| formula | symmetry | case | theory | remark | result | experiment |
|---|---|---|---|---|---|---|
| C₁₈H₁₂Br₄ | No. 2 | +1.2% equibiaxial strain in (001) | HSE06+D3 | - | calculated Eg^dir 2.238 eV | - |
| Cs₂LuScTe₄ | No. 166 | - | HSE06 | - | volume 37 A^3/atom | - |
| YPt₂Ni | No. 123 | - | BEEF-vdW | - | E_f -0.8 eV/atom | - |
| GaB₂NAs₂ | No. 156 | - | HISS | - | calculated energy gap 1.4 eV | - |
| KYZnCl₆ | No. 149 | - | PET-OMat-S (machine-learned potential) | - | C44 5.57 GPa; Poisson's ratio (Hill) 0.323; longitudinal acoustic velocity (polycrystalline average) 3.120 km/s; transverse wave speed cT in a polycrystalline solid 1.595 km/s; elastic-constant Debye temperature TD 170.6 K | - |
| Nb₃WAl₂C₂ | No. 156 | - | PET-OMat-S (machine-learned potential) | - | E_f -0.4 eV/atom | - |
| Ti₁₀B₅CSi₄ | No. 6 | uniaxial strain ∥ [100]: +1%, transverse dimensions constant | r²SCAN | - | DOS near EF (about ±0.4 eV) 0.438 states/eV per atom; E(ε) − E(0) 0.905 meV per atom; σ_uniaxial (tensile > 0) 2.387 GPa | - |
| Sr₆FeCoC₈ | No. 2 | - | BEEF-vdW | doubtful: it includes the strain energy of another functional's geometry | E_f -0.1 eV/atom | - |
| AgKMnTe₂ | No. 119 | - | r²SCAN | doubtful: it includes the strain energy of another functional's geometry | E_f -0.7 eV/atom | - |
| ZrCo2Sb2 | P-3m1 | at 1.5 GPa | PBEsol+DMFT | - | largest local d moment surviving at long times in the paramagnet 0.184 Bohr magnetons; maximum equal-time d-shell moment 1.387 Bohr magnetons; ratio of the quasiparticle effective mass to the band mass 1.341 | - |
| WS₂ | No. 187 | - | HSE06+D3 | - | volume 18 A^3/atom | WS2 (R3m): volume = 17.74 Å³/atom (diffraction) |
| Cd3MgSe4 | R3m | - | BEEF-vdW | - | electron effective mass 0.09 m0 | - |
| VFeGa | No. 107 | - | HSE06 | - | calculated energy gap 0.0 eV | - |
| Ta3W13 | Amm2 | at 7.5 GPa | PBEsol | - | volume 16 A^3/atom | - |
| Cs₃KPd₂H₄ | No. 38 | - | PET-MAD-S 1.6+D3(BJ) (machine-learned potential) | - | E_f -0.3 eV/atom | - |
| MnNiGe4 | P4/mmm | - | WC | - | net magnetization 0.5 μB per atom | - |
| Y5As4Te | Immm | - | PET-OMat-S (machine-learned potential) | - | lowest optical phonon frequency at Γ (imaginary shown as negative) 63.60 cm^-1 | - |
| Zr₂FeAl₃ | No. 166 | ++−− spin pattern | LDA | - | DOS near EF (about ±0.4 eV) 1.008 states/eV per atom; maximum local spin moment 0.956 Bohr magnetons | - |
| In₃N₂As | No. 139 | - | PBEsol | - | DOS near EF (about ±0.2 eV) 0.275 states/eV per atom | - |
| HfZr₃Se₆Te₂ | No. 156 | at 4.5 GPa | rev-vdW-DF2 | - | volume 24 A^3/atom | - |
| LaLuPBi | No. 160 | - | r²SCAN | - | E_f -1.4 eV/atom | - |
| Co₂S | No. 63 | - | r²SCAN+rVV10 | doubtful: it includes the strain energy of another functional's geometry | E_f -0.1 eV/atom | - |
| Be₂NiPdO₆ | No. 146 | - | PBEsol | doubtful | orientationally averaged effective hole mass (harmonic average) 2.246 m0 | - |
| LiHfIrGe | No. 216 | - | WC | - | bulk modulus B0 165 GPa | - |
| HfAgZn2 | Fm-3m | on the lattice of LaAgZn2 | WC | - | DOS near EF (about ±0.2 eV) 0.529 states/eV per atom; ⟨vF⟩ 5.368 10⁵ m/s | - |
| Mn₃Ge | No. 221 | - | mBEEF | doubtful | volume 12 A^3/atom | - |
| MgVO₃ | No. 63 | +2.4% equibiaxial strain in (100) | PBEsol | - | maximum local spin moment 0.698 Bohr magnetons; E(ε) − E(0) 12.44 meV per atom; half-trace of the in-plane stress tensor (compression negative) 5.928 GPa | - |
| AgCuIn2S4 | C2 | - | HSE06 | - | calculated energy gap 1.3 eV | - |
| Hf₄TiC₅ | No. 166 | - | HSE06 | - | DOS near EF (about ±0.2 eV) 0.099 states/eV per atom | - |
| RuPtCuAl | No. 216 | - | AM05 | - | ⟨vF⟩ 2.399 10⁵ m/s | - |
| CrIr₂Zn | No. 123 | - | PBEsol | - | lowest optical phonon frequency at Γ (imaginary shown as negative) 101.0 cm^-1 | - |
| TiSi2O6 | C2 | +1.2% uniaxial strain along [010] | r²SCAN | - | calculated Eg^dir 4.840 eV | - |